DFT (r2SCAN) run on Sr₂YbRuO₆ (P2₁/c, #14) finished: largest on-site spin moment (sphere-integrated) = 1.57 μ_B, energy change from the most favourable altermagnetic order to the most favourable competing order = -1.1 meV per magnetic atom; vs observed: ordered moment 2.1 μB (monoclinic ordered double perovskite, for Ru, 2 K, neutron powder diffraction)
r2SCAN+rVV10 run on La3MgBi5 (P63/mcm) finished: σ_abs/V for a small spherical nanoparticle in water at λ = 400–700 nm = 13 μm²/μm³, σ_abs/V for a small spherical nanoparticle in water at λ = 700–1350 nm = 6.3 μm²/μm³